Compound	Symmetry	Case	Method	Remark	Result	measured
CuCoRu6	Pm-3	cell parameters taken from Ru6CoAg	r2SCAN	-	calculated band gap 0.0 eV	-
rhombohedral perovskite CuLaO3	-	ε_[0001] = -3%, uniaxial	r2SCAN	-	mean transverse strain 1.016 %	-
Co3Ir	Pm-3m	-	r2SCAN	-	calculated band gap 0.0 eV	-
ordered Mg0.5Zn0.5Se	R3m	-	DD-RSH-CAM	-	calculated smallest direct gap 3.602 eV	-
Fe3AlInSi3	P-1	+2% biaxial strain in the (001) plane, other dimensions held	PBEsol	-	mean in-plane stress, positive in tension 7.384 GPa	-
W3Co2Cu3	P-62m	-	r2SCAN	-	density of states within about 0.2 eV of the Fermi level 0.911 states/eV per atom	-
ZrNb2SeTe5	P3m1	+1.2% (0001) biaxial strain	r2SCAN+D3(BJ)	-	volume 27 Å³/atom	-
NbTaK2O6	Cm	ε_[001] = +1%, uniaxial	r2SCAN	-	static dielectric constant 82	KTa0.50Nb0.50O3 (alloy): static permittivity = 290 (at 12.5 GHz, 350 nm film on R-plane sapphire, resonant cavity)
Ca3RhO6	Fm-3m	-	MACE-MPA-0 (machine-learned potential)	without LO-TO splitting	highest zone-center phonon 770 cm-1	-
PdAu	Pm-3m	-	HSE06	-	calculated band gap 0.0 eV	-
La2SnBr2	P-3m1	-	HSE06+D3(BJ)	-	calculated band gap 0.4 eV	-
Al3Fe5	Cmmm	ε_[001] = -1.5%, uniaxial	PBEsol+SOC	-	magnetic moment 0.4 μB/atom	-
HfTi3Si2C6	P3m1	-	HSE06	-	calculated band gap 1.4 eV	-
CrB-type tantalum monoboride	-	-0.5% (001) biaxial strain	r2SCAN	-	volume 11 Å³/atom	unstrained TaB (Cmcm): volume = 11.21 Å³/atom (diffraction)
tetragonal YLiO2	-	-	PBEsol	-	formation energy -3.0 eV/atom	-
Li2CsICl2	I-42m	-	AM05	-	electron effective mass 0.40 m_e	-
ordered GeTe0.2Se0.8	C2/m	3 GPa	PET-OMAD-S (machine-learned potential)	-	volume 21 Å³/atom	-
CdLiPS4	I-4	-	r2SCAN	-	electron effective mass 1.42 m_e	-
beta′-CdAg	-	+1.5% (001) biaxial strain	r2SCAN	-	lowest optical phonon at the zone centre (negative if imaginary) 125.0 cm⁻¹	-
KC2N2I	C2/m	ε_[010] = -1%, uniaxial	mBEEF	-	energy relative to the unstrained cell 0.145 meV/atom; uniaxial stress, positive in tension -0.095 GPa	-
InYS2	R-3m	-	PBEsol	-	volume 24 Å³/atom	-
Sr2CPNIBr	Pm	-	MACE-MPA-0 (machine-learned potential)	-	lowest optical phonon at the zone centre (negative if imaginary) 36.76 cm⁻¹	-
CuRh	Pm-3m	-	HSEsol	-	calculated band gap 0.0 eV	-
Nb2SSeTe2	P3m1	-0.5% (0001) biaxial strain	rVV10	-	density of states within about 0.4 eV of the Fermi level 0.798 states/eV per atom; energy relative to the unstrained cell 0.575 meV/atom; mean in-plane stress, positive in tension -0.756 GPa	-
Pt3CoGeSi3	Pm	-2.4% (010) biaxial strain, out-of-plane dimension fixed	TPSS	-	density of states within about 0.2 eV of the Fermi level 0.259 states/eV per atom	-
Ir4RuRe	P2/m	-	PBEsol	-	density 20.90 g/cm³; mean distance to the nearest neighbour 2.668 Å; lattice constant a 4.681 Å; lattice constant b 2.700 Å; lattice constant c 6.639 Å; β of the conventional cell 90.10 °	-
Tl2MgSiTeSe3	Cm	-	PBEsol	-	lattice constant a 6.596 Å; lattice constant b 11.57 Å; lattice constant c 6.426 Å; density 6.394 g/cm³; mean distance to the nearest neighbour 2.598 Å; β of the conventional cell 119.0 °	-
InF3	R-3c	-	PBEsol	-	density 4.684 g/cm³; mean distance to the nearest neighbour 2.073 Å; mean distance from the In site to its 6 nearest neighbours 2.073 Å	density = 4.39 g/cm³ (hexagonal, 298 K)
CuSrO2	Cmmm	-	HSE06	without LO-TO splitting	highest zone-center phonon 538 cm-1	CuSrO2 (Cmcm): highest zone-centre phonon = 580 cm⁻¹ (single crystal, polarized far-infrared reflectivity fit)
ordered Hf2In0.5Ga0.5	Cmmm	ε_[010] = -1.2%, uniaxial	r2SCAN	-	density of states within about 0.2 eV of the Fermi level 0.370 states/eV per atom; energy relative to the unstrained cell 0.485 meV/atom; uniaxial stress, positive in tension -0.730 GPa	-
thoreaulite (SnTa2O6)	-	ε_[010] = +1%, uniaxial	HSE06	-	lattice constant a 17.22 Å; lattice constant b 4.915 Å; lattice constant c 5.545 Å; density 8.162 g/cm³; mean distance to the nearest neighbour 1.931 Å; shortest distance from Ta to its first shell of neighbours 1.865 Å	-
Cs2Ca2H2Cl3F	Cmme	-	TM	doubtful	hole mass (harmonic mean over directions) 3.082 m_e	-